When Hf3Co2Cu3 (P-62m) is calculated with PBEsol, the E_form is -0.25 eV atom⁻¹.
When Ti₄Al₂CN (P3̄1m) is calculated with r²SCAN, the E_form is -1.08 eV atom⁻¹.
When RuCo₃Rh (R3m) is calculated with PBEsol, the E_form is 0.13 eV atom⁻¹.
When Pd₄Cu₃Ga (I4/mmm) is calculated with PET-MAD-S 1.6 (machine-learned potential), the E_form is -0.33 eV atom⁻¹.
We ran HSE06 on germanium dioxide (Fm3̄m) and found that its E_form is -0.90 eV atom⁻¹. Experiment gives GeO2 (P3121) a formation enthalpy of -550 kJ/mol, or -1.9 eV/atom (298 K, thermochemical tables).
We ran PBEsol on MnPt₅Zn₄ (P4/mmm) and found that its E_form is -0.51 eV atom⁻¹.
When Hg₅Cd₂Te₇ (R3̄m) is calculated with BEEF-vdW (remark: doubtful: it includes the strain energy of another functional's geometry), the E_form is 0.00 eV atom⁻¹.
When Cu₆In₂BiSb (P6̄m2) is calculated with r²SCAN, the E_form is 0.19 eV atom⁻¹.
When Zr₆RuTeSe (P6̄) is calculated with LDA (remark: doubtful: it includes the strain energy of another functional's geometry), the E_form is -0.70 eV atom⁻¹.
When CuAg4 (Immm) is calculated with PBEsol, the E_form is 0.06 eV atom⁻¹.
We ran TM on pyrochlore bismuth stannate (Fd3̄m) and found that its E_form is -1.66 eV atom⁻¹.
When CeLi₂In (Fm3̄m) is calculated with AM05, the E_form is -0.14 eV atom⁻¹.
We ran HSE06+D3(BJ) on GaAlSb₂ (P6₃mc) (remark: doubtful: it includes the strain energy of another functional's geometry) and found that its E_form is 0.09 eV atom⁻¹.
When TiCr₂Co₉ (P4/mmm) is calculated with PBEsol, the E_form is -0.12 eV atom⁻¹.
When Pt3Ag (Pmm2) is calculated with PBEsol, the E_form is 0.05 eV atom⁻¹.
When K₂InGaTe₄ (C2) is calculated with r²SCAN, the E_form is -0.83 eV atom⁻¹.
We ran HSE06 on K₆O₂ClBr (Cmmm) and found that its E_form is -1.40 eV atom⁻¹.
We ran LDA on Ti₂S₃Se (Pm) (remark: doubtful: it includes the strain energy of another functional's geometry) and found that its E_form is -1.45 eV atom⁻¹.
We ran MACE-MPA-0 (machine-learned potential) on Ti2Co3Al (P4/mmm) and found that its E_form is -0.48 eV atom⁻¹.
We ran vdW-DF-cx on Hg₆S₅Se (P31m) (remark: doubtful: it includes the strain energy of another functional's geometry) and found that its E_form is -0.42 eV atom⁻¹.
We ran PET-OMAD-S (machine-learned potential) on TiZn₇ (Fm3̄m) and found that its E_form is -0.07 eV atom⁻¹.
When Au₈Zn₂Tl (C2/m) is calculated with LDA (remark: doubtful: it includes the strain energy of another functional's geometry), the E_form is -0.07 eV atom⁻¹.
When Hf₂MnSe₄ (C2/m) is calculated with PBEsol, the E_form is -1.08 eV atom⁻¹.
We ran TM on Ga₆S₂Se₂Te₅ (C2/m) (remark: doubtful: it includes the strain energy of another functional's geometry) and found that its E_form is -0.36 eV atom⁻¹.
We ran LDA on ZnPbO₃ (R32) and found that its E_form is -1.45 eV atom⁻¹.
When Fe₁₂Si₅ (R32) is calculated with PET-OMat-S (machine-learned potential), the E_form is -0.28 eV atom⁻¹.
We ran PBEsol on Ti₄Mo₃ (C2/m) and found that its E_form is -0.12 eV atom⁻¹.
When TlIH6 (R-3m) is calculated with r²SCAN, the E_form is 0.70 eV atom⁻¹.
When HZO (I4₁/a) is calculated with LDA (remark: doubtful: it includes the strain energy of another functional's geometry), the E_form is -3.90 eV atom⁻¹.
When Mg4CdHgZn2Se8 (Pm) is calculated with r²SCAN, the E_form is -1.05 eV atom⁻¹.
When LuYTl₆ (P4/mmm) is calculated with LDA (remark: doubtful: it includes the strain energy of another functional's geometry), the E_form is -0.28 eV atom⁻¹.
We ran mBEEF on ScCuZnAl (F4̄3m) and found that its E_form is -0.43 eV atom⁻¹.